DFT results

Formula, Space group, Case, Functional, Result, experimental value
diantimony triselenide, R-3m, at 2 GPa, DFT (LDA), volume per atom 24.3 Å³ per atom, Sb2Se3 (Pnma) at ambient pressure: volume 27.09 Å³/atom (diffraction)
AgCu3Bi3, I4mm, -, DFT-r2SCAN, heat of formation 0.25 eV atom⁻¹, -